With BEEF-vdW on rescaled rev-vdW-DF2 geometries, we obtain for Zr in place of one Rh atom in the top plane of the Rh(111) surface (remark: the same calculation in rev-vdW-DF2 missed its lab check on pure metals) a substitution energy (Zr taken from solid Zr, Rh returned to solid Rh) of -2.41 eV and a segregation energy (from the like site 4.3 Å deep, negative if this site is favored) of -0.21 eV.
Calculations on Sn on Si's site next to interstitial Li in diamond cubic Si [Fd-3m] (charge +1, atom: Sn with 4 Si at 2.52 to 2.58 Å and 1 Li at 2.78 Å, part of the defect) with HSE06 ΔSCF on r2SCAN geometries (remark: such values missed their lab check, which had only other elements; one k-point can split like atoms by about 0.3 eV) yield a core-level Sn 3d binding-energy shift (relative to Sn on Si's site at charge 0) of 0.43 eV.
Calculations on a loss peak (mostly the O-H stretch of OH bonded to two Al) in the infrared difference spectrum (after less before, reacting groups only, field normal to the surface, 20 cm-1 line width) of the step O-H* + SiCl4 → O-SiCl3* + HCl on hydroxylated α-Al2O3(0001), with 15.3 bridging OH per nm² (1.4 nm² cell) with r2SCAN+rVV10 (remark: not checked against measurements; the product may have lower forms) yield an infrared intensity lost (per cell, as that of one line of the same height) of 37 km/mol.
Calculations on the gas-phase dissociation HNEt2 → NHEt + C2H5 (parent molecule: diethylamine) with r2SCAN-D4//ωB97X-D3(BJ) (remark: not checked against measurements) yield a bond dissociation energy at 0 K of 3.06 eV.
With HSE06 on r2SCAN+rVV10 geometries, we obtain for the 180° DW on (010) in o-ZrO2 (Pca21) (Pbca-like wall (tetragonal pattern reversed, polar layers in register), +2% biaxial strain across the polar axis) (remark: not checked against measurements) a wall energy of 58.4 mJ/m² and a barrier for the whole wall to move one step (with oxygen staying in its cation tetrahedron) of 519.2 mJ/m².
Calculations on the gas-phase dissociative electron attachment e⁻ + VCl3I → VCl2I + Cl⁻ with ωB97M-V//ωB97X-D3(BJ) (remark: not checked against measurements; unsure, as CCSD(T) disagrees) yield a thermochemical threshold energy at 0 K of -0.73 eV.
With PBEsol + Boltzmann transport with a constant mean free path, we obtain for trigonal Hg3NbF6 [P-31m, trigonal] (geometry optimized at the r²SCAN level) (remark: not checked against measurements; without dispersion, so weakly bound layers or chains may lie too far apart) a transverse orbital magnetoresistance Δρ/ρ (averaged over three axes, with field times mean free path at 100 T nm) of 0.80 %, a transverse orbital magnetoresistance Δρ/ρ (averaged over three axes, with field times mean free path at 1000 T nm) of 25 %, a longitudinal orbital magnetoresistance Δρ/ρ (averaged over three axes, with field times mean free path at 100 T nm) of 0.10 % and a longitudinal orbital magnetoresistance Δρ/ρ (averaged over three axes, with field times mean free path at 1000 T nm) of 3.1 %.
With r2SCAN on r2SCAN+rVV10 geometries, we obtain for a C atom (in C9H24N3Zr; bonded to 3 H and N; C-N 1.45 Å) of reacted Zr(NEtMe)4 (split into C9H24N3Zr (on O and Si) and C3H8N (on Si)) on dried amorphous SiO2, with strained, exposed Si and 1.4 free OH per nm² (coverage 0.69 per nm²) (remark: one small patch, and a learned potential made the glass; the surface is metastable, as it has a lower form; other products may be lower) a Bader charge of C (ground state) of 0.38 e, a Bader charge of C (with the core hole, counting its charge) of -0.73 e and an adsorbate's gain of Bader electrons with the core hole (which overstates the charge transfer) of 0.11.
Calculations on Ca on Hf's site in monoclinic HfO2 [P21/c] (net spin 1 μB at charge -1 and 0 μB at charge -2) with HISS (remark: one charge is never the lowest (negative U); the host also self-traps holes; such values missed their lab check) yield a vertical photoionization energy (hole release from charge -1) of 2.96 eV.
With rev-vdW-DF2, we obtain for CH2CHCH(ads) → CHCHCH(ads) + H(ads) on RhAl(110) with mixed Al/Rh termination (remark: not checked against measurements) a reaction energy (each species adsorbed separately) of 0.03 eV.
Calculations on the reaction [C4H10O3Si]H* + RuO4 → [C4H10O3Si]ORuO2(OH)* at a full inhibitor layer of butyltrihydroxysilane (bound by Si(nBu)(OH)3 + NH2* → SiC4H11O3* + NH3; 3.4 per nm²), less one molecule per cell, on amorphous Si3N4 with 4.3 NH2 and 4.3 NH per nm² (1.16 nm² cell, gas at 10 Pa) with transition-state theory on rev-vdW-DF2//r2SCAN+rVV10 (remark: not checked against measurements; its edge-sharing tetrahedra may be unusually reactive; one patch of a glass that a learned potential made; the reference layer relaxed to a lower form; the slab has a lower form; with estimated vibrations) yield a Arrhenius activation energy of the reaction from the adsorbed state (250 °C) of 1.13 eV, a log10 of the rate constant of the reaction from the adsorbed state in s⁻¹ (250 °C) of 1.7, a log10 of the reverse rate constant in s⁻¹ (250 °C) of 0.5 and a log10 of the reaction probability per collision (250 °C) of -8.2.
With r2SCAN+rVV10, we obtain for initially unpassivated palladium (110) surface with chlorine adsorbed to an areal density of 7.0 atoms/nm² (0.86 nm^2 surface supercell) (remark: from a provisional projection; its electronic state is in doubt; r2SCAN+rVV10's magnetism here may be an artefact) a mean ICOHP of the intact back bonds to Pd before the modification (surface Pd bonded to 2 Cl of the added atoms) of -0.99 eV and a mean ICOHP of the intact back bonds to Pd after the modification (surface Pd bonded to 2 Cl of the added atoms) of -0.82 eV.
With transition-state theory on rev-vdW-DF2//r2SCAN+rVV10, we obtain for the reaction HfCp(OMe)3 → C8H13HfO3* + H* (by C-H scission; HfCp(OMe)3 = (cyclopentadienyl)trimethoxohafnium) on pristine Co(0001) (cell footprint 0.84 nm², gas pressure set to 10 Pa) (remark: this method missed its lab check on sticking probabilities; assumes that the H is carried off; crowded by its periodic images) a log10 of the net rate per site in s⁻¹, ignoring competing reactions (150 °C) of 4.1, a log10 of the net rate per site in s⁻¹, ignoring competing reactions (250 °C) of 4.1, a log10 of the net rate per site in s⁻¹, ignoring competing reactions (350 °C) of 3.7 and a log10 of the net rate per site in s⁻¹, ignoring competing reactions (450 °C) of 2.8.
With ωB97M-V/SMD//B3LYP-D4 with 12 explicit outer waters, we obtain for the anation of [Cr(H2O)6]³⁺ by C3H3N2⁻ in aqueous medium to yield [Cr(C3H4N2)(OH)(H2O)4]²⁺ and H2O (ligand, in any protonation state: pyrazole) (remark: this method missed its lab check; the method's mean absolute error on like measurements is 1.8 log units) a log10 of the binding constant at 25 °C of 15.6 and a standard Gibbs energy of reaction at 25 °C of -88.9 kJ/mol.
Calculations on the gas-phase dissociative ionization e⁻ + BCl2(acac) → BCl2 + acac⁺ (rearranged) + 2 e⁻ (acac: acetylacetonato) with ωB97M-V//ωB97X-D3(BJ) (remark: not checked against measurements) yield a thermochemical threshold energy at 0 K of 14.12 eV.
With DFT-PBEsol, we obtain for orthorhombic copper disulfide (CuS2) [Pnnm, orthorhombic] (remark: not checked against measurements) an electron-phonon coupling constant λ of 0.411, a transport electron-phonon coupling constant λ_tr (along a) of 0.466, a transport electron-phonon coupling constant λ_tr (along b) of 0.424, a transport electron-phonon coupling constant λ_tr (along c) of 0.470 and a logarithmic average phonon energy ω_log of 18.1 meV. As measured, CuS2 (Pa-3) has an electron–phonon coupling constant of 0.47 (by McMillan's formula, from Tc and the Debye temperature).
Calculations on an isolated system of one neutral helium atom and one neutral sodium atom (lowest-lying state found, measured from the free-atom dissociation limit) with scalar-relativistic PBE0 (remark: not checked against measurements) yield an interaction energy (0.6 Å apart) of 55.72 eV, an interaction energy (0.7 Å apart) of 37.42 eV, an interaction energy (0.8 Å apart) of 24.54 eV, an interaction energy (0.9 Å apart) of 15.91 eV, an interaction energy (1 Å apart) of 10.28 eV and an interaction energy (1.1 Å apart) of 6.659 eV.
Calculations on one NO molecule in amorphous organosilicate dielectric (SiCOH) averaging 0.33 methyl groups per silicon atom (simulated as Si30C10O55H30) (lowest-energy site in one cell, centered 2.81 Å from the nearest atom of the pristine glass, shortest contact O–H 2.53 Å) with r2SCAN on r2SCAN+rVV10 geometries (remark: not checked against measurements; the glass is a bond-switching model; the search can miss sites where the gas takes an electron or reacts) yield a solution energy (from the free gas, negative if bound) of -0.09 eV.
With r2SCAN+rVV10//rev-vdW-DF2, we obtain for the reaction Al(CH3)Cl2* → AlCl2* + CH3* on Al-terminated Al3Ta(110) (remark: this method puts whole depositions too far uphill) a reaction energy (each species adsorbed separately) of 0.75 eV.
With rev-vdW-DF2, we obtain for acac(ads) → CH3C(O)CHC(CH2)O(ads) + H(ads) on IrAl(110) with mixed Al/Ir termination (acac: acetylacetonate) a C-H distance in the transition state (breaking bond) of 1.44 Å, a magnitude of the transition state's imaginary frequency (rigid slab) of 643 cm-1, a net Bader charge on the adsorbate in the transition state of -1.18 e and a zero-point correction to the forward barrier of -0.12 eV.
With DD-RSH-CAM + a hydrogenic model with r2SCAN's band mass, we obtain for a chlorine-on-selenium substitution (ClSe) in hexagonal cadmium selenide (remark: spin-orbit coupling matters here, and is left out; this method missed its lab check) a transition level above valence band (+1/0) of 2.09 eV and a transition level below conduction band (+1/0) of 0.02 eV.
With hybrid DFT (HSE06), we obtain for a P atom (bonded to 2 Ga at 2.38 to 2.39 Å and 2 In at 2.52 to 2.53 Å; 6.3 Å into the In0.5Ga0.5P from the interface) in a stack of fully strained In0.5Ga0.5P epilayer on GaAs(001) (remark: one small model of the interface; the alloy is an ordered stand-in) an intrinsic-atomic-orbital (IAO) charge of P (ground state) of -0.23 e.
Calculations on an isolated system of one neutral lithium atom and one neutral antimony atom (lowest unrestricted SCF solution located) with scalar-relativistic r2SCAN yield an expectation value of S² (0.1 Å apart) of 0.00, an expectation value of S² (0.125 Å apart) of 0.00, an expectation value of S² (0.15 Å apart) of 0.00, an expectation value of S² (0.2 Å apart) of 0.00, an expectation value of S² (0.25 Å apart) of 0.00 and an expectation value of S² (0.3 Å apart) of 0.00.
Calculations on the CF2CI + F⁻ channel of DEA to gaseous C2F3I (parent molecule: trifluoroiodoethylene) with CCSD(T)//ωB97X-D3(BJ) (remark: not checked against measurements) yield a thermochemical threshold energy at 0 K of 1.51 eV.